Simulation summary

rVV10 predicts that Nb2RuCo3 (space group R-3m) (+3% biaxial strain in the (0001) plane) has a calculated electronic band gap of 0.00 eV. HSE06 predicts that tetragonal CoGaNiTa (space group P-42m) (remark: doubtful: it includes the strain energy of another functional's geometry) has a formation energy per atom of -0.40 eV/atom. PBEsol predicts that tetragonal Cd4S5Zn (space group I-4m2) (biaxial ε∥ = -1.6%, (001) plane) has a calculated direct band gap of 1.097 eV. AM05 predicts that NbAuGa (space group P-6m2) has a volume of 16.4 Å³ per atom. r2SCAN gives high quartz (silicon(IV) oxide) (uniaxial [0001] strain of +1.6%, laterally clamped) a strain-induced change in total energy of 1.964 meV per atom and a uniaxial stress (+ tensile, − compressive) of 3.329 GPa. PBEsol predicts that Ti6Co5Ir (space group Immm) (+2% uniaxial strain along [010]) has a volume of 13.2 Å³ per atom. Measurements on HgS (F-43m) find a volume of 25.05 Å³/atom (diffraction). r2SCAN gives beta-mercury(II) sulfide (space group F-43m) a volume of 26.2 Å³ per atom. HSE12 gives SrHfN2O8 (space group P-3) a calculated electronic band gap of 6.18 eV. HSE06 gives rhombohedral F6SbTl3 (space group R3) a calculated direct band gap of 4.771 eV and a hole effective mass mh* harmonically averaged over directions of 1.555 m₀. r2SCAN predicts that tetragonal AlGaSe4Zn (space group I-4) has a formation energy per atom of -0.88 eV/atom. MACE-MPA-0+D3(BJ) (machine-learned potential) gives Cs4Ag2AsBi (space group Amm2) a formation energy per atom of -0.30 eV/atom. r2SCAN gives monoclinic Au2LaPt (space group C2/c) (external pressure of 1.5 GPa) a density of states within about 0.2 eV of the Fermi energy of 0.368 states/eV per atom.